First-principles data

Calculations on B2 CoZr (Pm3̄m) with MACE-MPA-0 (a learned potential that was trained on PBE), at its own relaxed structure and not DFT's yield a formation energy of -0.28 eV atom⁻¹. Experiment gives it a formation enthalpy of -71.6 kJ/mol (298 K, direct synthesis calorimetry).

Calculations on orthorhombic YFeO3 (Pnma) with r2SCAN+rVV10 yield a formation energy of -2.87 eV atom⁻¹.